DFT results

crystal & space group & system & method & remark & result & experimental value \\
\hline
NaLi$_2$CuO$_2$ (sodium lithium copper oxide) & I4mm & +1.5% biaxial strain in the (001) plane & DFT (PBEsol) & - & E(ε) − E(0) 1.069 meV per atom; ⟨σ$_∥$⟩ (tension positive) 1.247 GPa & - \\
zinc-blende GaAs & F-43m & -0.8% uniaxial strain along [110] & GFN1-xTB (tight binding) & - & mean atomic volume 24.0 Å^3/atom & unstrained GaAs (F-43m): volume = 22.59 Å³/atom (diffraction) \\
Mg-Y-Bi compound Mg$_3$Y$_2$Bi$_4$ & P$\bar{4}$3m & - & HSE06@PBE & - & calculated direct band gap 1.850 eV & - \\
FeB-type manganese monoboride & - & +1% uniaxial strain along [100] & DFT (PBE) & - & cell length a 5.496 Å; lattice parameter b 2.972 Å; c 4.102 Å; crystal density 6.517 g/cm3; mean NN distance 1.983 Å; shortest Mn nearest-neighbour distance 2.166 Å & MnB (Pnma): a = 5.58, b = 2.98, c = 4.15 Å (room-temperature XRD, on the paper's own axes); unstrained MnB (orthorhombic, Pnma): density = 6.45 g/cm³ \\
Ta$_5$NbC$_6$ (tantalum niobium carbide) & P$\bar{3}$m1 & - & DFT (PBE) & - & mean atomic volume 11.2 Å^3/atom & - \\
hafnium oxide & P3$_1$21 & - & DFT (PBEsol) & doubtful & enthalpy of formation -3.25 eV atom⁻¹ & HfO2 (monoclinic, P21/c): formation enthalpy = -1140 kJ/mol (298 K) \\
GaSbS$_3$ & - & two-dimensional (2D) nanosheet & DFT (PBEsol) & doubtful & electron affinity (EA) 4.54 eV & - \\
InAl$_2$Sb$_3$ (indium aluminum antimonide) & P3m1 & +1.5% uniaxial strain along [1-100] & GW (G0W0@PBE) & - & calculated direct band gap 0.855 eV & - \\
PbMg$_2$Se$_2$S & Cmc2$_1$ & - & MS2 & - & calculated energy band gap 2.34 eV & - \\
Sr$_2$ZrSnO$_6$ (strontium zirconium tin oxide) & P4mm & - & revTPSS & doubtful: it includes the strain energy of another functional's geometry & enthalpy of formation -2.82 eV atom⁻¹ & - \\
AuCsC$_2$N$_2$ & R$\bar{3}$ & - & LAK & - & calculated direct band gap 3.660 eV & - \\
ZrSn$_3$O$_8$ (zirconium tin oxide) & I$\bar{4}$2m & - & DFT (PBEsol) & - & mean atomic volume 11.4 Å^3/atom & - \\